{"formula": "CaPtO3", "sg": "Cmcm", "xc": "r²SCAN", "volumetric mass density [g cm⁻³]": 8.23, "energy above the lowest-energy combination of other phases [meV/atom]": -16, "cohesive energy per atom [eV/atom]": 5.05}
{"formula": "Co2 O4 Rb1", "sg": "Cc", "xc": "r2SCAN+U", "site magnetic moment (max.) [μ_B]": 2.88, "spontaneous magnetization [T]": 0.10, "ferromagnetic stabilization energy relative to the lowest competing magnetic order [meV per magnetic atom]": -451}
{"formula": "Cs2 Cu1 S4 Ta1", "sg": "Fddd", "xc": "r2SCAN+rVV10", "E_form [eV/atom]": -1.31}
{"formula": "Al3 C3 Zr1", "sg": "R3m", "xc": "r²SCAN", "volume per atom [Å3/atom]": 11.7}
{"formula": "ScPtGe", "sg": "P63/mmc", "xc": "r²SCAN", "volumetric mass density [g cm⁻³]": 10.00, "cohesive energy per atom [eV/atom]": 5.62, "DOS at E_F [per eV per atom]": 0.406}
{"formula": "Li2Pd3O7", "sg": "P3", "xc": "r²SCAN", "q_Bader(O) [e]": -0.89}
{"formula": "I1 Mg2 N1", "sg": "I-42d", "xc": "r²SCAN", "net magnetization [μ_B/atom]": 0.00}
{"formula": "Al2 Ca1 Mg2 N4", "sg": "P4/m", "xc": "PBE", "volumetric mass density [g cm⁻³]": 3.02, "energy above the lowest-energy combination of other phases [meV/atom]": -3, "cohesive energy per atom [eV/atom]": 4.71}
{"formula": "As1 Cs1 F6", "sg": "F-43m", "xc": "r²SCAN", "volume per atom [Å3/atom]": 23.2}
{"formula": "HgMnZrF6", "sg": "F-43m", "xc": "r2SCAN+U", "net magnetization [μ_B/atom]": 0.00}
{"formula": "Ba1 Sc2 Se6 Zr1", "sg": "R-3", "xc": "r2SCAN+rVV10", "E_form [eV/atom]": -1.94}
{"formula": "Ba3 P2", "sg": "Immm", "xc": "PBE", "volume per atom [Å3/atom]": 44.7}
{"formula": "Cr1 Ir1 La1 O6", "sg": "P312", "xc": "r²SCAN", "E_form [eV/atom]": -2.12}
{"formula": "I2 La2 Po1", "sg": "R-3m", "xc": "r2SCAN+rVV10", "isolated-layer ionization energy IE (work function if metallic) [eV]": 3.65, "vacuum level offset ΔE_vac between the two sides of an isolated layer [eV]": 0.00, "theoretical bulk-to-monolayer band-gap widening [eV]": 0.00, "net magnetic moment per unit area of a freestanding monolayer [μB per nm²]": 0, "exfoliation energy (E_exf) [meV Å⁻²]": 12.7}
{"formula": "MnTiO3", "sg": "R3c", "observed": "MnTiO3 (R-3): formation enthalpy -1354 kJ/mol (298 K)", "xc": "r2SCAN+U+rVV10", "E_form [eV/atom]": -2.81}
{"formula": "RbAlSiS4", "sg": "I-4", "xc": "r2SCAN+rVV10", "volume per atom [Å3/atom]": 26.0}
{"formula": "wurtzite ZnTe", "observed": "ZnTe (P63mc): band gap 2.3 eV (nanostructure, micro-photoluminescence of single nanowires at room temperature)", "xc": "HSE06", "theoretical VBM–CBM gap [eV]": 2.26}
{"formula": "chalcopyrite MnGeAs2", "xc": "r²SCAN", "site magnetic moment (max.) [μ_B]": 4.09, "spontaneous magnetization [T]": 0.00, "ferromagnetic stabilization energy relative to the lowest competing magnetic order [meV per magnetic atom]": -126.8}
{"formula": "Mn1 Pd2 Zr1", "sg": "Fm-3m", "xc": "r²SCAN", "modulus of elasticity in shear [GPa]": 31, "elastic modulus (E) [GPa]": 87}
{"formula": "Cr3 In1 O8 Zn2", "sg": "C2", "xc": "r²SCAN", "E_form [eV/atom]": -2.12}
{"formula": "RbTcN2", "sg": "I-42d", "xc": "r2SCAN+rVV10", "spin polarisation of the current along its most favourable direction [%]": 0.0, "maximum altermagnetic splitting ΔE_max [eV]": 0.00, "mean altermagnetic spin-splitting energy ⟨ΔE⟩ [eV]": 0.000}
{"formula": "LuNi4BeSb", "sg": "F-43m", "xc": "r²SCAN", "volume per atom [Å3/atom]": 15.2}
{"formula": "Hf1 P1 Zr1", "sg": "P6_3mc", "case": "(10-10)-oriented surface, another cut", "xc": "r²SCAN", "remark": "perhaps lowered by a distortion", "surface energy per unit area [J/m²]": 1.49}
{"formula": "cubic BaF2", "observed": "density 4.89 g/cm³ (fluorite, single crystal), cohesive energy 5.297 eV per atom", "xc": "r²SCAN", "volumetric mass density [g cm⁻³]": 4.90, "energy above the lowest-energy combination of other phases [meV/atom]": -848, "cohesive energy per atom [eV/atom]": 5.45}
{"formula": "Cu1 Li1 Te1", "sg": "R-3m", "xc": "rev-vdW-DF2", "net magnetization [μ_B/atom]": 0.00}
{"formula": "NbMo3Ga3", "sg": "P-6m2", "xc": "r2SCAN+rVV10", "E_form [eV/atom]": -0.10}
{"formula": "Na1 Sc1 Se2", "sg": "R-3m", "xc": "PBE", "E_form [eV/atom]": -1.59}
{"formula": "Ca1 Fe3 O5", "sg": "Cmcm", "xc": "a test of r2SCAN+U+rVV10's magnetic order (no splitting calculated)", "HSE06 mean altermagnetic band splitting [eV]": 0.000}
{"formula": "As2 O6 Sr1", "sg": "P6_3/mcm", "xc": "HSE06", "theoretical minimum direct energy gap [eV]": 5.83}
{"formula": "Ca1 Ce1 Ga4", "sg": "P6/mmm", "xc": "r²SCAN", "volumetric mass density [g cm⁻³]": 5.55, "energy above the lowest-energy combination of other phases [meV/atom]": -2, "cohesive energy per atom [eV/atom]": 3.57, "DOS at E_F [per eV per atom]": 0.45}
{"formula": "H1 Sc1 Se1", "sg": "P-6m2", "xc": "diffusion Monte Carlo on cohesion (with LDA's fixed nodes)", "DMC cohesive energy [eV/atom]": 4.32}
{"formula": "F2 O4 Pb2 S1", "sg": "C2/c", "xc": "HSE06", "theoretical VBM–CBM gap [eV]": 5.06}